Task: estimate the r²SCAN0 result for NbFeSb (space group F-43m).
Answer: isotropic shear modulus 71.7 GPa, isotropic Young's modulus 165 GPa, isotropic Poisson's ratio 0.151, elastic constant C11 208 GPa, elastic constant C12 14.1 GPa and elastic constant C13 14.1 GPa

Task: estimate the DFT-LDA result for TiCoSn (space group F-43m).
Answer: spin moment of Ti 0.00 μB and spin moment of Co 0.00 μB

Task: estimate the HSE06+D3 result for D023 zirconium trialuminide (space group I4/mmm).
Answer: formation energy -0.6 eV per atom
As measured, it has a formation enthalpy of -206.4 kJ/mol (D023 tetragonal (tI16), 298 K, solution calorimetry in liquid Al).

Task: estimate the BEEF-vdW result for B2 nickel monoaluminide (space group Pm$\bar{3}$m).
Answer: bulk modulus 157 GPa
In the lab, it shows a bulk modulus of 158 GPa.

Task: estimate the PBE+D3 result for hexagonal chromium monohydride (space group P6$_{3}$/mmc).
Answer: isotropic shear modulus 174 GPa, isotropic Young's modulus 429 GPa, isotropic Poisson's ratio 0.232, elastic constant C11 469 GPa, elastic constant C12 177 GPa and elastic constant C13 151 GPa

Q: What does RPBE give for LiEuPSe$_{4}$ (space group Ama2) (remark: it relaxed far from the starting structure)?
A: The calculated least direct gap is 0.26 eV.
Experiment gives LiEuPSe4 (Ama2) a band gap of 2.0 eV.

Q: What does r2SCAN meta-GGA give for antifluorite dirubidium oxide?
A: The lattice constant a is 6.753 Å.
Experiment gives it a = 6.754 Å (fluorite or antifluorite type).

Q: What does DFT-LDA give for Ba2GdInSe5 (space group Cmc21)?
A: The calculated least direct gap is 0.99 eV.
In the lab, it shows a band gap of 2.24 eV (diffuse reflectance).

Task: estimate the r2SCAN meta-GGA result for TiRh (space group P4/mmm).
Answer: cohesive energy 5.84 eV per atom

Q: What does HSE06 hybrid DFT give for InSb$_{2}$Se$_{4}$Br (space group C2/m)?
A: The volume is 28 Å³ per atom.
Measurements on it find a volume of 27.35 Å³/atom (293 K, diffraction).

Q: What does SCAN give for B32 LiIn?
A: The elastic constant C33 is 49.8 GPa, the elastic constant C44 is 39.8 GPa and the elastic constant C66 is 39.8 GPa.
As measured, it has a C44 of 26.36 GPa (single crystal, 293 K, ultrasonic).

Q: What does HSE06+D3 give for CsLiSO4 (space group Pnma)?
A: The formation energy is -2.1 eV per atom.

Q: What does PBE+D3, Reuss's bound, as under hydrostatic pressure give for alpha-arsenic(III) telluride?
A: The bulk modulus is 33 GPa.
When it is measured, the bulk modulus is 24 GPa (powder, high-pressure X-ray diffraction).

Q: What does r2SCAN meta-GGA give for rock-salt TiN (space group Fm-3m)?
A: The bulk modulus is 298 GPa.
Measurements on it find a bulk modulus of 325 GPa (cubic).

Task: estimate the revPBE+D3 result for lithia (Li$_{2}$O) (space group Fm$\bar{3}$m).
Answer: formation energy -2.0 eV per atom
Experiment gives it a formation enthalpy of -142.4 kcal/mol, or -2.058 eV/atom (fluorite type, 298 K).

Task: estimate the r²SCAN0 result for Magnéli phase tungsten violet oxide.
Answer: spin moment of W 0.09 μB

Task: estimate the r²SCAN+D4 result for pyrophanite (manganese(II) titanate) (space group R$\bar{3}$) (remark: with HSE06's ε∞).
Answer: highest phonon at Γ with LO-TO splitting 774 cm⁻¹

Task: estimate the optB86b-vdW result for rubidium iron molybdate (RbFeMo$_{2}$O$_{8}$) (space group P$\bar{3}$m1) (remark: in its own antiferromagnetic order).
Answer: net magnetic moment 0.0 μB per atom

Q: What does r²SCAN+rVV10 give for higher manganese silicide Mn$_{15}$Si$_{26}$?
A: The net magnetic moment is 0.0 μB per atom.

Task: estimate the BEEF-vdW result for LiCa$_{3}$OsO$_{6}$ (space group R$\bar{3}$c).
Answer: longitudinal speed of sound 5.72 km/s, transverse speed of sound 3.23 km/s and Debye temperature 457 K

Task: estimate the revPBE+D3 result for Y$_{2}$Fe$_{14}$B (space group P4$_{2}$/mnm).
Answer: longitudinal speed of sound 5.79 km/s, transverse speed of sound 3.27 km/s and Debye temperature 462 K
Experimentally, Y2Fe14B (P42/mnm) has a Debye temperature of 429 K (298 K).

Q: What does rVV10 give for wolframite-type magnesium tungsten oxide?
A: The isotropic shear modulus is 62.9 GPa, the isotropic Young's modulus is 164 GPa, the isotropic Poisson's ratio is 0.305, the elastic constant C11 is 215 GPa, the elastic constant C12 is 97.8 GPa and the elastic constant C13 is 97.6 GPa.

Task: estimate the RPBE result for tricalcium tungstate (Ca$_{3}$WO$_{6}$) (space group P2$_{1}$/c).
Answer: formation energy -2.6 eV per atom
Measurements on it find a formation enthalpy of -2930.5 kJ/mol, or -3.0372 eV/atom (298 K).

Task: estimate the BLYP result for diamond-cubic germanium (space group Fd$\bar{3}$m) (remark: the same as without the splitting, since it has no polar mode).
Answer: highest phonon at Γ with LO-TO splitting 248 cm⁻¹
When Ge (Fd-3m) is measured, the zone-centre LO phonon is 301 cm⁻¹ (300 K).